When KLaNiWO6 in P2_1/m, No. 11 is calculated with HSE06, the computed least direct gap is 4.57 eV, the density is 6.96 g/cm³ and the energy above competing phases is 21 meV/atom. We ran HSE06 on NaGa6Al2TaN10 in R3m, No. 160 and found that its computed least direct gap is 0.70 eV. We ran HSE06 on LaAg3Al4O12 in Im-3, No. 204 and found that its computed least direct gap is 2.73 eV. We ran HSE06 on Na2CdTiSe4 in Pc, No. 7 and found that its computed least direct gap is 2.61 eV and its computed band gap with spin-orbit coupling is 2.46 eV. We ran HSE06 on BaSrCdMoO6 in R-3, No. 148 and found that its computed least direct gap is 3.77 eV. When Sr2AlHF6 in Pnma is calculated with HSE06, the computed least direct gap is 6.10 eV. When SnPBr in I4_1/a, No. 88 is calculated with HSE06, the computed least direct gap is 1.64 eV. When beta-gallium(II) selenide is calculated with HSE06, the computed least direct gap is 1.81 eV and the computed band gap with spin-orbit coupling is 1.79 eV. In experiments on GaSe (P63/mmc), the smallest direct gap is 1.97 eV (powder, diffuse reflectance) and the band gap is 2.01 eV (295 K, photoluminescence peak). We ran HSE06 on strontium oxyapatite (Sr10O(PO4)6) and found that its computed least direct gap is 3.89 eV. We ran HSE06 on gallium(II) telluride in R-3m, No. 166 and found that its computed least direct gap is 1.24 eV and its computed band gap with spin-orbit coupling is 0.69 eV. As measured, GaTe (P63/mmc) has a smallest direct gap of 1.45 eV (film, optical transmission). As measured, GaTe (layered, C2/m) has a band gap of 1.8 eV (0 K). When Cs2HfTe3 in Cmcm is calculated with r2SCAN, the computed least direct gap is 1.30 eV and the computed band gap with spin-orbit coupling is 1.23 eV. We ran r2SCAN on BaVO3Br in Pnma, No. 62 and found that its computed least direct gap is 2.14 eV.